- tetragonal SnGa2MgN4 (#121): DFT-PBEsol (remark: doubtful) ε(0) 10.9
- monoclinic PtCaAs2O8 (#12): DFT (r2SCAN) ε(0) 15.7
- HfTiN2O (I4mm), +0.8% biaxial strain in the (110) plane: DFT (r2SCAN) ε(0) 24.3
- rhombohedral Pb2NaKBr6 (#146): DFT (r2SCAN) ε(0) 18.5
- orthorhombic AlIn3P3As (#38), +1.2% biaxial strain in the (010) plane: DFT (r2SCAN) (remark: doubtful) ε(0) 12.4
- tetragonal TlKSe2 (#140): DFT (r2SCAN) ε(0) 11.8
- 3R-AlCuO2, +3% biaxial strain in the (10-10) plane, other dimensions held: DFT-PBEsol ε(0) 10.0 [experiment: unstrained AlCuO2 (R-3m): static permittivity 5.5 (single crystal, along c, polarized infrared reflectance)]
- ilmenite-type MgGeO3 (#148), -1% uniaxial strain along [0001]: r2SCAN+D3(BJ) ε(0) 9.9 [experiment: unstrained MgGeO3 (Pbca): static permittivity 6.8 (polycrystal, microwave dielectric measurement)]
- tetragonal SnCd2SiN4 (#82): DFT-PBEsol (remark: doubtful) ε(0) 12.6
- 9R-BaSiO3, -4.5% uniaxial strain along [1-100], other dimensions held: DFT-PBEsol ε(0) 15.2 [experiment: unstrained BaSiO3 (P212121): static permittivity 11.1 (polycrystal, 92.4% dense, Hakki-Coleman resonator)]
- tetragonal CuCs5O2Te (#123), at 0.5 GPa: r2SCAN+D3(BJ)-ATM (remark: doubtful) ε(0) 9.5
- rhombohedral Sn2LiNaI6 (#146): DFT-PBEsol ε(0) 25.4
- monoclinic GaKS2 (#15): DFT (r2SCAN) ε(0) 7.3
- orthorhombic HfCu2BaS4 (#23), +2.4% uniaxial strain along [100], other dimensions held: DFT (r2SCAN) ε(0) 13.2
- beta-TaNO, +1.6% biaxial strain in the (010) plane, other dimensions held: DFT (r2SCAN) ε(0) 26.4
- orthorhombic B5As2Sb3 (#44): DFT-PBEsol (remark: doubtful) ε(0) 11.4
- orthorhombic ordered Mg0.4Zn0.6O (#44): DFT-PBEsol ε(0) 8.1
- cubic TlIrNbLi (#216): DFT-PBEsol (remark: doubtful) ε(0) 40.6
- cubic Rb2SCl6 (#225), +1% uniaxial strain along [111], other dimensions held: DFT-PBEsol ε(0) 8.5
- cubic AgFr2AsCl6 (#225), -1.2% biaxial strain in the (001) plane: DFT-PBEsol ε(0) 13.8
- monoclinic HfRb2Br4I2 (#12), -1.2% uniaxial strain along [010]: DFT-PBEsol ε(0) 8.1
- SrBiBO4 (C2/m), on the lattice of BaBiBO4: DFT-PBEsol ε(0) 24.7
- CaCdAsH (P63mc), on the lattice of CaCdPH: DFT-PBEsol ε(0) 14.7
- trigonal BiMgCsBr6 (#149): DFT-PBEsol ε(0) 7.6